Simulation summary

Formula, Space group, Case, Functional, Result, experimental value
Na6Ge2Se7, C2/c, -, r2SCAN+rVV10, density 3.59 g cm⁻³; ΔE vs. competing phases -6 meV atom⁻¹; cohesive energy per atom 3.24 eV per atom, -
MnP-type IrSi, Pnma, (011) surface, "RPA, on RPBE's structures", adsorption energy of CO in the random phase approximation -1.03 eV, -
ZrPt, "Cmcm, #63", -, r2SCAN+rVV10, shear elastic modulus 61 GPa; modulus of elasticity 165 GPa, -
Pb4Bi2Se7, "R-3m, #166", -, HSE06, computed smallest direct gap 0.89 eV; computed band gap in the presence of spin-orbit coupling 0.37 eV, -
NiCu2Zn, P4/mmm, -, r²SCAN, average volume per atom 12 A^3/atom, volume = 12.01 Å³/atom (diffraction)
KAgSe, "P4/nmm, #129", "neutral V_Se center, in the selenium-rich limit", HSE06, formation energy 2.9 eV, -
La5Si3, C2/m, -, r²SCAN, bulk modulus B 48 GPa, -
Pd7B3, "P6_3mc, #186", (11-20) facet, RPBE, surface energy 1.2 J/m², -